When PdBi2 (space group Pnnm, #58) is calculated with r2SCAN+rVV10, the density of states within about 0.4 eV of the Fermi level is 0.423 states/eV per atom.
We ran vdW-DF-cx on indium mononitride (InN) (+1.5% uniaxial strain along [0001]) and found that its calculated band gap is 0.00 eV. In the lab, unstrained InN (P63mc) shows a band gap of 0.7 eV (300 K, direct).
When Sn3Si3C4Ge2 (space group P3m1, #156) (at 20 GPa) is calculated with PBE, the volume is 14.3 Å³ per atom.
When GaScO3 (space group R3m, #160) is calculated with PBE, the volume is 11.9 Å³ per atom.
When Ta2NbCN2 (space group P3m1, #156) is calculated with WC, the density of states within about 0.2 eV of the Fermi level is 0.394 states/eV per atom.
We ran rVV10 on HfPtSi2 (space group Pmn21, #31) and found that its density of states within about 0.2 eV of the Fermi level is 0.315 states/eV per atom.
We ran LDA on Pb4SeTe3 (space group R-3m, #166) (-2.4% biaxial strain in the (0001) plane) and found that its strain normal to the (0001) plane is 2.711 %.
We ran GW (G0W0@PBE) on cubic cadmium monosulfide (space group F-43m, #216) and found that its calculated smallest direct gap is 1.777 eV. In experiments on CdS (F-43m), the band gap is 2.42 eV (sphalerite, 298 K).
When InGa5P3As3 (space group Cm, #8) is calculated with r2SCAN, the volume is 22.5 Å³ per atom.
We ran PBEsol+D3(BJ) on GaAl2Sb2As (space group P3m1) and found that its lowest optical phonon at the zone centre (negative if imaginary) is 40.75 cm⁻¹.
We ran PET-OMat-S (machine-learned potential) on elemental ruthenium (Ru) (remark: without LO-TO splitting) and found that its highest zone-center phonon is 247 cm⁻¹.
When CdZn4Se5 (space group R3m) (-1.5% biaxial strain in the (0001) plane) is calculated with PBEsol, the electron effective mass is 0.08 electron masses.
When Ba2ZrTiO6 (space group P4/mmm, #123) (-1.5% biaxial strain in the (001) plane) is calculated with PBE, the energy relative to the unstrained cell is 6.941 meV/atom and the mean in-plane stress, positive in tension is -5.143 GPa.
When BaCaTi2O6 (space group P4/mmm, #123) is calculated with PBEsol, the lattice constant a is 3.908 Å, the lattice constant c is 7.797 Å, the density is 5.148 g/cm³ and the mean distance to the nearest neighbour is 2.094 Å.
We ran Stillinger-Weber (force field) on Hg4ZnSe5 (space group R3m, #160) (-2% uniaxial strain along [0001]) and found that its energy relative to the unstrained cell is 2.076 meV/atom and its uniaxial stress, positive in tension is -1.227 GPa.
We ran PBE on Sc2AlN3 (space group C2/c) (remark: doubtful) and found that its electron effective mass is 0.31 electron masses.
We ran MEAM (force field) on columbium (Nb) and found that its volume is 18.0 Å³ per atom. Experiment gives it a volume of 17.98 Å³/atom (diffraction).
When stishovite (silicon(IV) oxide) is calculated with rigid-ion Morse (force field), the elastic constant C44 is 129.3 GPa, the Poisson's ratio (Hill average) is 0.291, the longitudinal speed of sound in a polycrystal is 11.09 km/s, the transverse speed of sound in a polycrystal is 6.024 km/s and the elastic Debye temperature is 986.3 K. As measured, it has a C44 of 252 GPa (stishovite (rutile structure), 298 K), a Poisson's ratio of 0.204 (ultrasonic sound velocities), a longitudinal speed of sound of 11.7 km/s (stishovite, 298 K, isotropic average from elastic moduli), a transverse speed of sound of 7.16 km/s (stishovite, 300 K) and a Debye temperature of 1152 K (stishovite, 298 K).
When MgZnSc4O8 (space group F-43m) is calculated with WC, the electron effective mass is 0.56 electron masses.
We ran MACE-MPA-0 (machine-learned potential) on MoSb (space group P-6m2, #187) and found that its formation energy is 0.26 eV per atom.
When a 2D sheet of ZrSSe is calculated with MS2 (remark: doubtful: the k-points may have missed a band edge, or a crossing of bands), the electron effective mass is 0.84 electron masses.
We ran r2SCAN on W2CGe (space group R-3m) and found that its calculated band gap is 0.00 eV.
When MnFeNi (space group P3m1) (-2.25% uniaxial strain along [0001]) is calculated with MEAM (force field), the energy relative to the unstrained cell is 3.873 meV/atom and the uniaxial stress, positive in tension is -4.717 GPa.
We ran PBEsol on LaAlO3 (space group Imma) and found that its lattice constant a is 5.339 Å, its lattice constant b is 7.539 Å, its lattice constant c is 5.362 Å, its density is 6.583 g/cm³, its mean distance to the nearest neighbour is 2.010 Å and its shortest distance from Al to another atom is 1.899 Å. As measured, LaAlO3 (pseudocubic perovskite, R-3c) has a density of 6.51 g/cm³ (single crystal, 298 K).
When W2STe3 (space group P3m1) is calculated with HSE06@PBE, the calculated smallest direct gap is 1.101 eV.
We ran r2SCAN on CaGa2 (space group P63/mmc, #194) (at 0.5 GPa) and found that its density of states within about 0.2 eV of the Fermi level is 0.088 states/eV per atom.
We ran PBE on Y3BiO4Se2 (space group Amm2) and found that its calculated smallest direct gap is 2.102 eV.
We ran HSE06@PBE on Hf2ZrSnS8 (space group I-42m, #121) and found that its calculated smallest direct gap is 2.348 eV.
When CoCu5Sn6 (space group R-3, #148) (+3% biaxial strain in the (0001) plane) is calculated with SevenNet-l3i5 (machine-learned potential), the volume is 19.4 Å³ per atom.
We ran r2SCAN+rVV10 on AlBNP (space group Amm2) and found that its formation energy is -0.21 eV per atom.
When FeCoPtNi (space group Pmmm, #47) (-0.5% uniaxial strain along [010]) is calculated with PBEsol (remark: doubtful: the k-mesh, or the interpolation on it, may be too coarse), the density of states within about 0.2 eV of the Fermi level is 0.731 states/eV per atom, the mean Fermi velocity is 3.654 10⁵ m/s and the spin polarisation near the Fermi level is -39.21 %.
We ran PBE+U on MgVF5 (space group C2/c, #15) and found that its largest spin moment on one atom is 1.900 μB.